DFT results

Compound	Symmetry	Case	Method	Remark	Highest-frequency Γ mode without LO–TO splitting [cm^-1]	experiment
KAgZn3O4	Cm	+2.4% biaxial strain in the (010) plane, other dimensions held	r²SCAN	without LO-TO splitting	565	-
B1 CdS	-	-	PBEsol	without LO-TO splitting	143	CdS (F-43m): highest zone-centre phonon = 246 cm⁻¹ (film, 4.1 nm, 100 K, in situ resonant Raman)
TiSi2C3	P63mc	-	PET-MAD-S 1.6 (machine-learned potential)	without LO-TO splitting	866	-
RuNi7	Fm-3m, No. 225	-	PBEsol	without LO-TO splitting	306	-
Fr2AuScBr2Cl4	I4/mmm, No. 139	-	PET-MAD-S 1.6 (machine-learned potential)	without LO-TO splitting	311	-
Sr2CrO2Cl2	I4/mmm, No. 139	cell parameters taken from Sr2CoO2Cl2	r²SCAN	without LO-TO splitting	542	-
PtPdS4	P21/c, No. 14	-	r²SCAN+rVV10	without LO-TO splitting	466	-
Ba2TaSnO6	P4/mmm	-0.75% uniaxial strain along [110]	MACE-MPA-0 (machine-learned potential)	without LO-TO splitting	547	-